DFT results

A free-standing 2D crystal of magnesium mercury chloride MgHgCl₄ was studied in HSE06 hybrid DFT, where its electron affinity equals 4.27 eV. MnPtSb (space group F-43m) was studied in GGA-PBE (remark: without LO-TO splitting), where its top optical phonon equals 165 cm⁻¹. Within DFT-LDA, the scandium ruthenium germanide ScRuGe (space group #189) (-2.4% (0001) biaxial strain) (remark: doubtful) is found to have a density of states within about 0.2 eV of the Fermi level of 0.403 states/eV per atom and an energy relative to the unstrained cell of 14.25 meV/atom. the zirconium titanium vanadium silicide ZrTi₂VSi₈ (space group #25) was studied in r2SCAN meta-GGA, where its energy of formation equals -0.49 eV per atom. Within SCAN, IrAu (space group Pm-3m) is found to have an energy of formation of 0.71 eV per atom. Within PET-OMat-S (machine-learned potential), W4S5Se3 (space group Pm) (Pm order with 55% unlike pairs) (remark: doubtful: it includes the strain energy of another functional's geometry) is found to have an energy of formation of -0.70 eV per atom. Within GGA-PBEsol, WMoO6 (space group P21) (-1.5% uniaxial strain along [010]) (remark: doubtful) is found to have a mean electron mass of 0.58 electron masses. Within HSE06 hybrid DFT, ScTaO₄ (scandium orthotantalate) (space group #4) (+3% (100) biaxial strain) is found to have a theoretical band gap of 4.51 eV. Within PBE0, Cu₂FeSnS₄ (copper iron tin sulphide) (space group #42) ([100] axis strained uniaxially by +0.5%) is found to have a net moment of 0.00 μB per atom. delta-WN (space group P-6m2) was studied in PW91, where its energy of formation equals -0.12 eV per atom. As measured, it has a formation enthalpy of -24.5 kJ/mol (δ, WC-type, 298 K). Ge₅Sn (space group #119) ([001] axis strained uniaxially by -0.75%) was studied in GGA-PBE, where its volume equals 25.9 Å³ per atom. Within GGA-PBEsol, Cd₅S₂Te₈Zn₅ (space group #8) (-1% (100) biaxial strain) is found to have a volume of 28.7 Å³ per atom. Within PET-OMat-S (machine-learned potential), Al₃AsBi₂ (space group #156) is found to have a bulk modulus of 45 GPa. Within GGA-PBEsol, GeO₈SiTi₂ (space group #44) (-3% (001) biaxial strain, out-of-plane dimension fixed) is found to have an energy relative to the unstrained cell of 29.42 meV/atom and a mean in-plane stress, positive in tension of -18.00 GPa. Within r2SCANh, SrCd2As2 (space group P-3m1) is found to have a theoretical smallest direct gap of 1.243 eV. the strontium hafnium tin oxide Sr₂HfSnO₆ (space group #87) was studied in DFT-LDA, where its energy of formation equals -3.16 eV per atom. Within GGA-PBEsol, Cs2ReCl6 (space group Fm-3m) is found to have a lattice constant a of 10.21 Å, a density of 4.144 g/cm³ and a mean distance to the nearest neighbour of 2.636 Å. Experimentally, it has a = 10.151 Å (7 K, powder X-ray diffraction). C₂N₄Nb₃Ta₃ (space group #8) (pressure: 7.5 GPa) was studied in GGA-PBEsol, where its density of states within about 0.4 eV of the Fermi level equals 0.326 states/eV per atom. the potassium molybdenum sulfide KMoS₂ (space group #2) (+2% strain along [100], no Poisson relaxation) was studied in GGA-PBEsol (remark: doubtful), where its hole mass (harmonic mean over directions) equals 1.854 m_e. Within GGA-PBEsol, BaGe (barium monogermanide) (space group #63) ([001] axis strained uniaxially by +2%) is found to have a lattice constant a of 4.987 Å, a lattice constant b of 11.96 Å, a lattice constant c of 4.333 Å, a density of 5.396 g/cm³, a mean distance to the nearest neighbour of 3.036 Å and a shortest distance from Ge to its first shell of neighbours of 2.650 Å. Experiment gives BaGe (Cmcm) a = 5.057, b = 11.942, c = 4.299 Å (on the paper's own axes). Within SevenNet-0 (machine-learned potential), Zn2SeTe (space group P3m1) is found to have an elastic constant C44 of 11.53 GPa, a Poisson's ratio (Hill average) of 0.359, a longitudinal speed of sound in a polycrystal of 3.514 km/s, a transverse speed of sound in a polycrystal of 1.649 km/s and an elastic Debye temperature of 185.1 K. NbSSe (space group #187) ([11̄00] axis strained uniaxially by +0.5%) was studied in DFT-LDA, where its theoretical band gap equals 0.00 eV. Within GGA-PBE, the yttrium scandium nitride YSc₂N₃ (space group #12) (+1.5% (001) biaxial strain, out-of-plane dimension fixed) is found to have a mean distance to the nearest neighbour of 2.307 Å, a shortest distance from Y to its first shell of neighbours of 2.399 Å and a longest distance from Y to its first shell of neighbours of 2.406 Å. Within MACE-MPA-0 (machine-learned potential), As₂Nb₃P₂Ta (space group #8) (+0.5% (001) biaxial strain) is found to have an energy relative to the unstrained cell of 0.870 meV/atom and a mean in-plane stress, positive in tension of 1.673 GPa. AgBF₄ (silver fluoborate) (space group #63) was studied in PBEsol+U, where its mean electron mass equals 0.61 electron masses. Within MACE-MPA-0 (machine-learned potential), the Sr-Ca-Ni-Zn compound SrCaNi₅Zn₅ (space group #35) is found to have a volume of 16.0 Å³ per atom. Within DFT-LDA, rock salt hafnium(III) nitride (space group #225) is found to have a density of states within about 0.2 eV of the Fermi level of 0.293 states/eV per atom, a mean Fermi velocity of 11.24 10⁵ m/s, a shear modulus (Hill average) of 180.6 GPa, a Young's modulus (Hill average) of 453.7 GPa, an elastic constant C11 of 694.7 GPa and an elastic constant C12 of 116.9 GPa. Experiment gives it a shear modulus of 174 GPa (rock salt), a Young's modulus of 420 GPa (ceramic, 298 K, 5% porosity), a C11 of 679 GPa (rock salt) and a C12 of 119 GPa (rock salt). defect chalcopyrite CdAl2Te4 (space group I-4) (+1.5% biaxial strain in the (001) plane) was studied in DFT-LDA, where its theoretical smallest direct gap equals 1.653 eV. Within rigid-ion Morse (force field), the barium scandium zirconium oxide BaSc₂ZrO₆ (space group #121) is found to have a lowest optical phonon at the zone centre (negative if imaginary) of -216.2 cm⁻¹. Within PBE+D3(BJ), Se₅Te₃W₄ (space group #8) is found to have an energy of formation of -0.36 eV per atom. the tantalum niobium molybdenum carbide Ta₂NbMo₂C₅ (space group #139) was studied in PET-MAD-S 1.6 (machine-learned potential), where its volume equals 10.9 Å³ per atom. the zirconium hafnium oxide ZrHfO₄ (space group #115) was studied in PW91, where its volume equals 11.4 Å³ per atom.